DFT results

## Ta₂NbAu₆ (R-3m, no. 166)
DFT-HSE06 results
average volume per atom: 17.1 A^3/atom

## CsRb₂KF₄ (Imm2, no. 44)
DFT-PBEsol results
average volume per atom: 23.1 A^3/atom

## HfFe4Pd (F-43m)
DFT-HSE06 results
average volume per atom: 14.3 A^3/atom

## Au₂AgZn (P4/mmm, no. 123)
DFT-r2SCAN results
average volume per atom: 16.5 A^3/atom

## SrPbSe₂ (P4/mmm, no. 123)
vdW-DF-C09 results
average volume per atom: 29.4 A^3/atom

## rock-salt indium arsenide, +2% biaxial strain in the (001) plane
vdW-DF3-opt2 results
average volume per atom: 24.1 A^3/atom
measured: unstrained InAs (F-43m): volume 27.79 Å³/atom (diffraction)

## RbLiMgCl4 (I4mm)
DFT-r2SCAN results
average volume per atom: 27.3 A^3/atom

## Ti₄PtAg (Cmmm, no. 65)
SevenNet-0 (machine-learned potential) results
average volume per atom: 16.8 A^3/atom

## NaScCdCl₆ (P3, no. 143)
r2SCAN+SOC results
average volume per atom: 21.9 A^3/atom

## Mg₂SiO₄ (magnesium orthosilicate) (Imma, no. 74)
MACE-MPA-0 (machine-learned potential) results
average volume per atom: 10.0 A^3/atom
measured: Mg2SiO4 (Pnma): volume 10.34 Å³/atom (diffraction)

## WTa2 (P-1)
EAM (force field) results
average volume per atom: 17.2 A^3/atom

## La₂InGe (P4/mmm, no. 123)
SCAN results
average volume per atom: 28.1 A^3/atom

## In₂Bi₂Se₅ (P-3m1, no. 164)
BEEF-vdW results
average volume per atom: 29.6 A^3/atom

## Ti₄AlSiC₂ (P-6m2, no. 187)
DFT-PBEsol results
average volume per atom: 13.1 A^3/atom

## TiIrRuAl₆ (P4mm, no. 99)
DFT-r2SCAN results
average volume per atom: 17.7 A^3/atom

## GeBi₂Se₄ (R-3m, no. 166)
optB86b-vdW results
average volume per atom: 27.0 A^3/atom